Calculated properties

Task: estimate the DFT (PBEsol) result for Tl₂Au₂SnS₄ (Ibam).
Answer: me* 0.38 m_e

Task: estimate the SevenNet-l3i5 (machine-learned potential) result for Pb2HfTiO6 (P4mm).
Answer: mean atomic volume 13.9 Å³ per atom

Task: estimate the r2SCAN meta-GGA result for coloradoite (HgTe).
Answer: polycrystalline longitudinal elastic wave velocity vl 2.756 km s⁻¹, polycrystalline transverse sound velocity 1.335 km s⁻¹ and ΘD (elastic) 135.9 K
In the lab, it shows a longitudinal speed of sound of 2.76 km/s (298 K) and a Debye temperature of 147.5 K (calorimetric, limit T to 0 K).

Task: estimate the DFT (PBEsol) result for Cd₃Zn₃S₅Se (Cm) (+0.5% equibiaxial strain in (001)).
Answer: harmonic average of the effective mass of holes over crystal directions 0.326 m_e, strain energy per atom 0.291 meV/atom and mean biaxial stress (tension positive) 0.522 GPa

Task: estimate the DFT-LDA result for Ti2NF2I (Pmmm) (remark: doubtful: it includes the strain energy of another functional's geometry).
Answer: enthalpy of formation -2.27 eV atom⁻¹

Task: estimate the DFT (PBEsol) result for CuAu-ordered CuInS2 (P-4m2) (+2% uniaxial strain along [100]).
Answer: mean atomic volume 20.9 Å³ per atom
Measurements on unstrained CuInS2 (I-42d) find a volume of 21.20 Å³/atom (diffraction).

Q: What does DFT-LDA give for C (R3̄m) (uniaxial strain ε = -1% along [112̄0])?
A: The minimum optical phonon frequency ω_min at the Γ point (imaginary modes negative) is 14.33 cm⁻¹.

Task: estimate the r2SCAN meta-GGA result for WMoS₄ (P6̄m2) (-2.4% equibiaxial strain in (0001)).
Answer: harmonic average of the effective mass of holes over crystal directions 0.761 m_e

Q: What does DFT (PBE) give for C₃Si₅ (C2/c)?
A: The mean atomic volume is 13.0 Å³ per atom.

Task: estimate the DFT (PBEsol) result for NaCrO₂ (C2/m).
Answer: largest on-site spin moment 2.933 μB

Task: estimate the PW91 result for CrBiMoSb₃ (Pm) (uniaxial strain ε = +1.2% along [100]).
Answer: N(E) within ~0.2 eV of EF 0.428 states/eV per atom, electron spin polarization in an energy window around EF -27.69 % and largest on-site spin moment 3.577 μB

Task: estimate the DFT (PBE) result for HfSn₃O₈ (Cmmm) (-1.5% equibiaxial strain in (001)).
Answer: distance from Sn to its farthest first-shell neighbor 2.100 Å and strain perpendicular to the (001) plane 1.090 %

Task: estimate the DFT (PBE) result for Mg2YVO6 (Cc) (on the lattice of Mg2InVO6).
Answer: calculated direct band gap 2.317 eV

Q: What does SevenNet-l3i5 (machine-learned potential) give for Sn2HfRuO6 (Fm-3m)?
A: The mean atomic volume is 13.3 Å³ per atom.

Q: What does DFT (PBE) give for In3PSb2 (I-4m2)?
A: The density ρ is 5.221 g/cm^3, the mean NN distance is 2.745 Å, the cell parameter a is 4.525 Å, the cell parameter along the c axis is 19.23 Å and the mean bond length between the P site and its 4 nearest neighbours is 2.655 Å.

Q: What does DFT (PBEsol) give for LaB6 (Pm-3m)?
A: The K0 is 181 GPa.
When it is measured, the bulk modulus is 170 GPa (single crystal, 200 K, ultrasonic).